Benchmark for PbBiCu4FeS6 (Pmc21)

Volume. Calculations give 19.26 Å³/atom with r2SCAN meta-GGA. Experiment gives 19.46 Å³/atom (diffraction).

Density. Calculations give 6.09 g/cm³ with r2SCAN meta-GGA. In the lab it is 6.06 g/cm³ (miharaite, calculated from X-ray cell) and 6.04 g/cm³ (miharaite, calculated from X-ray cell).